Calculated properties

With PBEsol, at 300 K with vibrations, we obtain for LaC8 [P6/mmm] an atomic volume at 300 K with phonon contributions (PBEsol) of 11.24 A^3/atom.

In experiments on YbTe (Fm-3m), the volume is 32.25 Å³/atom (diffraction). With PBEsol, at 300 K with vibrations, we obtain for B1 YbTe an atomic volume at 300 K with phonon contributions (PBEsol) of 29.64 A^3/atom.